With DFT-r2SCAN, we obtain for HgGa2Se3 in P21/m an E_form of -0.53 eV per atom.
With the Boltzmann equation for a metal (r2SCAN, scaled by Ziman's formula, with PBEsol's spin-orbit correction), we obtain for BaTa₇O₉ in P4/mmm, #123 a r2SCAN Ziman electron-phonon resistivity at 77 K, SOC-corrected where applicable of 5.02 μΩ-cm.
Calculations on CsCl-type RuSi in Pm-3m with HSE06, intrinsic part, bands filled at 300 K yield an intrinsic spin Hall conductivity calculated with HSE06 of 185 ħ/e S/cm and a HSE06 spin Hall conductivity with spin polarization parallel to the spin current of 0 ħ/e S/cm.
With DFT-r2SCAN, we obtain for TiV3 in Fm-3m a maximum local moment m_max of 1.71 Bohr magnetons, a Js of 0.17 T and a magnitude of the spin polarisation P at the Fermi energy of 3 %.
With DFT-r2SCAN, we obtain for BeZnSi₂P₄ in I4̄2m, #121 an E_form of -0.40 eV per atom.
Calculations on BiSbSeBr in R3̄m, #166 with DFT-r2SCAN yield a magnetic moment per atom of 0.00 μB per atom.
With DFT-r2SCAN, we obtain for Y₅Zn₂Sb in I4/mcm, #140 a bulk modulus K of 61 GPa.
Calculations on Sr₂Y₃Te₆ in C2/m, #12 with r2SCAN+rVV10 yield an atomic volume of 34.0 Å^3/atom.
Calculations on the (001) surface of NbSe5 in C2/m with r2SCAN+rVV10 yield a surface energy of 0.20 J m⁻².
With DFT-r2SCAN, we obtain for Y4ZrSi3 in P-31m a rigidity modulus of 56 GPa and a Young's modulus of elasticity of 137 GPa.
Calculations on hafnium silicon telluride in P4/nmm, #129 with G₀W₀@r2SCAN yield a band narrowing at EF from r2SCAN to G0W0 of -5 %, an occupied quasiparticle bandwidth from one-shot GW on r2SCAN of 13.16 eV and a Z(EF) from r2SCAN-based G0W0 of 0.717.
Calculations on iron mononitride in F4̄3m, #216 with DFT-r2SCAN yield a theoretical direct band gap of 0.84 eV.
Calculations on Mg₃SeS₂ in C2/c, #15 (temperature: 300) with Boltzmann equation in r2SCAN yield a r2SCAN BTE lattice thermal conductivity at room temperature, averaged over x, y and z of 4.80 W m-1 K-1, a lowest principal lattice thermal conductivity at room temperature from the phonon Boltzmann equation with r2SCAN force constants of 4.50 W m-1 K-1, a ratio of maximum to minimum directional lattice thermal conductivity at room temperature from the Boltzmann transport equation with the r2SCAN functional of 1.20 and a r2SCAN Boltzmann-equation mean phonon linewidth relative to frequency at room temperature of 2.20 %.
With DFT-r2SCAN, we obtain for CaLaMnSbO₆ in Pc, #7 a magnetic moment per atom of 0.00 μB per atom.
Calculations on ZrTa₅C₅ in C2/m, #12 with DFT-r2SCAN yield an atomic volume of 12.2 Å^3/atom.
With DFT-r2SCAN, we obtain for a (101̄)-oriented surface of Ca₂AgTaO₆ in P2₁/m, #11 a surface energy of 1.06 J m⁻².
With r2SCAN+U, with HSE06's ε∞, we obtain for neodymium orthoferrite perovskite a static εr of 24.5.
Calculations on calcium metavanadate in C2/m, #12 (temperature: 300) with Boltzmann equation in r2SCAN yield a r2SCAN BTE lattice thermal conductivity at room temperature, averaged over x, y and z of 4.17 W m-1 K-1, a lattice thermal conductivity along the least conductive direction at room temperature (r2SCAN) of 2.40 W m-1 K-1, a ratio of maximum to minimum directional lattice thermal conductivity at room temperature from the Boltzmann transport equation with the r2SCAN functional of 2.84, a r2SCAN Boltzmann-equation mean phonon linewidth relative to frequency at room temperature of 3.73 % and a ratio of coherence conductivity κc to total lattice thermal conductivity κL at room temperature (BTE with the r2SCAN functional) of 13.40 %.
Calculations on La2Zr3Si4 in P21/c with DFT-r2SCAN yield a bulk modulus K of 102 GPa.
Calculations on Ca₅Si₃ in I4/mcm, #140 with DFT-r2SCAN yield an atomic volume of 26.9 Å^3/atom. In experiments on it, the volume is 27.13 Å³/atom (diffraction).
With r2SCAN, for the best-conducting or the mean polarisation, we obtain for Sc₂Ti₃Ge₄ in P2₁/c, #14 (remark: above a zero of ε1 at 1.18 eV that is too damped to count) a lowest plasmon energy (best-conducting or mean polarization) of 17.31 eV.
With HSE06, with a core hole, we obtain for Ca2CeO4 in Pbam a largest O 1s core-level shift between sites in HSE06 of 0.19 eV.
With DFT-r2SCAN, we obtain for zirconium dodecaboride in Fm3̄m, #225 an E_form of -0.23 eV per atom.
With DFT-r2SCAN, we obtain for barium manganese arsenide in I4/mmm, #139 a theoretical direct band gap of 0.79 eV.